First-principles data

DFT (PBEsol) run on half-Heusler MnPtSn (space group F-43m, No. 216), under biaxial strain of +1% in the (111) plane finished: volume = 19.2 Å³ per atom [observed: unstrained MnPtSn (F-43m): volume = 20.47 Å³/atom (diffraction)]
revPBE run on Hf2TiN3 (space group P-3m1, No. 164) finished: calculated band gap = 0.00 eV
DFT-LDA run on Na2MgZnAs2 (space group P-4m2, No. 115), under biaxial strain of +2% in the (001) plane finished: volume = 20.8 Å³ per atom
DFT (r2SCAN) run on Ti2CdN2 (space group P4mm, No. 99), under 10 GPa pressure finished: density of states within about 0.2 eV of the Fermi level = 0.405 states/eV per atom
DFT (r2SCAN) run on Bi2Te3, sheet finished: electron affinity = 4.24 eV
DFT (PBEsol) run on Hf3TiO8 (space group P-42m, No. 111), same cell size and shape as Hf3ZrO8 finished: mean electron effective mass = 2.25 electron masses
GW (G0W0@PBE) run on GaAlAsSb (space group P3m1, No. 156) finished: calculated smallest direct gap = 0.773 eV
PBE0 run on CuBr-IV finished: calculated smallest direct gap = 2.602 eV [observed: CuBr (γ, cubic, F-43m): band gap = 3.08 eV (direct, at low temperature)]
MS2 run on ScGaAlN3 (space group I4mm, No. 107), under biaxial strain of -3% in the (001) plane finished: volume = 9.5 Å³ per atom
rigid-ion Morse (force field) run on MgZn6O7 (space group Cm, No. 8) finished: lowest optical phonon at the zone centre (negative if imaginary) = 97.25 cm⁻¹
DFT (PBE) run on NbTi3Si2Ge2 (space group Pmmm, No. 47), uniaxially strained by +1.5% along [001] finished: longest distance from Ge to its first shell of neighbours = 2.987 Å, mean transverse strain = -0.614 %
LAK run on CoAl (space group R-3m), +1% biaxial strain in the (0001) plane finished: calculated band gap = 0.00 eV [observed: unstrained CoAl (Pm-3m): band gap = 0 eV (metallic, no gap)]
hybrid DFT (HSE06) run on SiGe (space group Pmma, No. 51) finished: calculated smallest direct gap = 1.016 eV
PET-OMat-S (machine-learned potential) run on Fe2Co3Ni3 (space group P-4m2, No. 115) finished: shear modulus (Hill average) = 87.08 GPa, Young's modulus (Hill average) = 224.1 GPa, elastic constant C11 = 235.8 GPa, elastic constant C12 = 135.6 GPa, elastic constant C13 = 149.4 GPa, elastic constant C33 = 237.7 GPa
DFT (PBE) run on CaSrTi2O6 (space group P4mm, No. 99), under biaxial strain of -1.5% in the (001) plane finished: strain normal to the (001) plane = 4.550 %
HSE06@PBE run on Ga2AlN3 (space group P3m1), at 6 GPa finished: calculated band gap = 3.68 eV [observed: Ga2AlN3 (alloy, P63mc): band gap = 4.09 eV (film, photoluminescence peak)]
EAM (force field) run on CoAgCu6 (space group P4/mmm, No. 123) finished: lowest optical phonon at the zone centre (negative if imaginary) = 84.06 cm⁻¹
DFT (PBEsol) run on MnCoB2 (space group P21/m, No. 11) finished: density of states within about 0.2 eV of the Fermi level = 0.658 states/eV per atom, spin polarisation near the Fermi level = -44.41 %, largest spin moment on one atom = 1.463 μB
PET-OMat-S (machine-learned potential) run on CoCuAl2 (space group Fm-3m, No. 225) finished: shear modulus (Hill average) = 61.29 GPa, Young's modulus (Hill average) = 161.2 GPa, elastic constant C11 = 180.0 GPa, elastic constant C12 = 127.4 GPa, elastic constant C44 = 106.8 GPa, Poisson's ratio (Hill average) = 0.315
DFT (PBEsol) run on GeGa2Te4 (space group I-4m2, No. 119) finished: volume = 26.5 Å³ per atom
RPBE run on ZrTiSiGe (space group Pm, No. 6) finished: formation energy = -0.70 eV per atom
DFT (r2SCAN) run on HfZr3O8 (space group Amm2), +0.5% biaxial strain in the (010) plane (remark: doubtful) finished: hole mass (harmonic mean over directions) = 1.285 m_e
HSE06@PBE run on tetragonal HfO2, biaxially strained by +1.5% in the (001) plane, cell otherwise fixed finished: calculated band gap = 6.33 eV [observed: unstrained HfO2 (monoclinic, P21/c): band gap = 6.0 eV (approximate)]
DFT (PBE) run on PbZnTe2 (space group P63mc, No. 186) finished: mean electron effective mass = 0.34 electron masses
SevenNet-0 (machine-learned potential) run on BaCaTi2O6 (space group Fm-3m, No. 225), under biaxial strain of -0.75% in the (111) plane finished: energy relative to the unstrained cell = 1.483 meV/atom, mean in-plane stress, positive in tension = -2.561 GPa
DFT (r2SCAN) run on W3MoS8 (space group P-6m2, No. 187) finished: hole mass (harmonic mean over directions) = 0.709 m_e
vdW-DF-cx run on NaIn3 (space group Pm-3m) finished: volume = 25.2 Å³ per atom
hybrid DFT (HSE06) run on Hg2Zn2SeSTe2 (space group P3m1, No. 156) finished: calculated smallest direct gap = 0.608 eV
DFT (PBE) run on CdZnTe2 (space group P-4m2), -3% biaxial strain in the (001) plane, other dimensions held finished: lowest optical phonon at the zone centre (negative if imaginary) = 35.82 cm⁻¹
DFT (PBEsol) run on MgZn2-type HfAl2, under biaxial strain of +0.8% in the (0001) plane finished: strain normal to the (0001) plane = -0.422 %
DFT (PBEsol) run on MnFe6Pt2Ni (space group P4mm, No. 99) (remark: doubtful) finished: lattice constant a = 2.651 Å, lattice constant c = 16.90 Å, density = 11.73 g/cm³, mean distance to the nearest neighbour = 2.500 Å
PET-OMAD-S (machine-learned potential) run on K4TiSe4 (space group P-43m, No. 215) finished: bulk modulus = 17 GPa